Calculated properties

| Formula | Space group | Functional | Remark | Result | experiment |
|---|---|---|---|---|---|
| ordered Mg0.8Hg0.2S | #36 | HSE06 | - | theoretical least direct gap 3.33 eV; theoretical band gap with spin-orbit coupling 3.31 eV; density 3.26 g/cm³; energy above competing phases 13 meV/atom | - |
| AgBaP | #194 | HSE06 | - | theoretical least direct gap 1.10 eV; theoretical band gap with spin-orbit coupling 0.74 eV | - |
| Ti2SrRaO6 | #123 | HSE06 | - | theoretical least direct gap 3.37 eV; density 6.74 g/cm³; energy above competing phases 25 meV/atom | - |
| olivine-type SnMg2S4 | - | HSE06 | - | theoretical least direct gap 3.24 eV; theoretical band gap with spin-orbit coupling 3.22 eV | band gap = 2.05 eV (orthorhombic, approximate) |
| AlSiCN | #26 | HSE06 | - | theoretical least direct gap 4.26 eV | - |
| MgZrO3 | R-3 | HSE06 | - | theoretical least direct gap 6.22 eV; theoretical band gap with spin-orbit coupling 6.20 eV | - |
| CuBiOSe | #129 | HSE06 | - | theoretical least direct gap 1.23 eV | - |
| CuIn3Se5 | Fdd2 | HSE06 | - | theoretical least direct gap 0.96 eV; theoretical band gap with spin-orbit coupling 0.92 eV | CuIn3Se5 (phase not stated): band gap = 1.23 eV |
| ordered K0.5Li0.5F | #129 | HSE06 | - | theoretical least direct gap 9.28 eV | - |
| tetragonal BiOCl | #129 | HSE06 | - | theoretical least direct gap 4.12 eV | smallest direct gap = 3.5 eV (298 K, optical absorption) |
| Ni2TiO4 | Fd-3m | HSE06 | - | theoretical least direct gap 4.89 eV; density 5.27 g/cm³; energy above competing phases -6 meV/atom | - |
| Ag4AlF7 | C2/m | HSE06 | - | theoretical least direct gap 2.37 eV; theoretical band gap with spin-orbit coupling 2.27 eV | - |
| WRb2O4 | #12 | HSE06 | - | theoretical least direct gap 6.31 eV; theoretical band gap with spin-orbit coupling 6.17 eV | - |
| Ba2GeS4 | #11 | r²SCAN | - | theoretical least direct gap 2.89 eV | - |
| Mo2SnO8 | #13 | HSE06 | - | theoretical least direct gap 4.06 eV; theoretical band gap with spin-orbit coupling 4.02 eV; density 5.39 g/cm³; energy above competing phases 62 meV/atom | - |
| Zn2Ca2As3 | #12 | HSE06 | - | theoretical least direct gap 0.86 eV; theoretical band gap with spin-orbit coupling 0.80 eV | - |
| ReMnF6 | #148 | HSE06 | - | theoretical least direct gap 4.50 eV; theoretical band gap with spin-orbit coupling 3.67 eV | - |
| Sn2CdBeP4 | #121 | HSE06 | - | theoretical least direct gap 1.42 eV; theoretical band gap with spin-orbit coupling 1.31 eV; density 4.49 g/cm³; energy above competing phases 22 meV/atom | - |
| KHC5O4S2 | #14 | HSE06 | - | theoretical least direct gap 1.69 eV | - |
| WGd6O12 | #148 | HSE06 | - | theoretical least direct gap 4.42 eV; theoretical band gap with spin-orbit coupling 4.23 eV | - |
| Al5Ho3O12 garnet | - | HSE06 | 4f levels left out | theoretical least direct gap 6.36 eV; theoretical band gap with spin-orbit coupling 6.32 eV | - |
| CrNbI6 | R3 | HSE06 | - | theoretical least direct gap 1.05 eV; theoretical band gap with spin-orbit coupling 0.92 eV | - |
| ZnLa2BaO5 | #140 | HSE06 | - | theoretical least direct gap 4.94 eV; theoretical band gap with spin-orbit coupling 4.61 eV; density 6.76 g/cm³; energy above competing phases 11 meV/atom | optical gap = 4.7 eV (roughly, from a Tauc plot for an indirect gap, at an unstated temperature, by diffuse reflectance, on a powder) |
| aeschynite-type Ta2CaO6 | - | HSE06 | - | theoretical least direct gap 5.16 eV | - |
| columbite Nb2NiO6 | - | r2SCAN+U | - | theoretical least direct gap 3.54 eV; theoretical band gap with spin-orbit coupling 3.16 eV | band gap = 2.2 eV (columbite-type orthorhombic) |
| Li6ErB3O9 | #14 | HSE06 | 4f levels left out | theoretical least direct gap 6.61 eV | - |
| In2MgS4 | #91 | HSE06 | - | theoretical least direct gap 2.24 eV; theoretical band gap with spin-orbit coupling 2.12 eV | - |
| BiIn3S6 | P21/m | HSE06 | - | theoretical least direct gap 2.38 eV; theoretical band gap with spin-orbit coupling 1.97 eV | - |
| ZnRb2GeTe4 | #121 | HSE06 | - | theoretical least direct gap 1.61 eV; theoretical band gap with spin-orbit coupling 1.05 eV | - |
| Ga2ZnGeN4 | #121 | HSE06 | - | theoretical least direct gap 3.00 eV; theoretical band gap with spin-orbit coupling 3.00 eV | Ga2ZnGeN4 (alloy, P63mc): band gap = 3.02 eV |
| half-Heusler SnPdZr | - | vdW-DF3-opt2 | - | theoretical least direct gap 1.01 eV | - |
| PbTeSe3 | #62 | r2SCANh | - | theoretical least direct gap 0.90 eV; theoretical band gap with spin-orbit coupling 0.69 eV; density 6.59 g/cm³; energy above competing phases 32 meV/atom | - |